Calculated properties

Task: estimate the GW (G₀W₀@r2SCAN) result for B1 P1 S4 in I222.
Answer: theoretical smallest direct band-gap energy Eg,dir 4.12 eV, spectral weight of the quasiparticle peak at the VBM 0.78 and CBM quasiparticle weight Z 0.80
In the lab, B1 P1 S4 (alloy, Ibam) shows a band gap of 3.3 eV (UV-vis-NIR spectroscopy).

Q: What does HSE give for mullite-type Al₈O₅(BO₄)(BO₃)₃?
A: The theoretical smallest direct band-gap energy Eg,dir is 6.20 eV and the theoretical E_gap with SO coupling is 6.19 eV.

Q: What does HSE give for Na2CuGaF7 in C2/c?
A: The theoretical smallest direct band-gap energy Eg,dir is 4.74 eV.

Task: estimate the r2SCAN+U result for Ca1 F6 In1 V1 in P312.
Answer: theoretical smallest direct band-gap energy Eg,dir 1.68 eV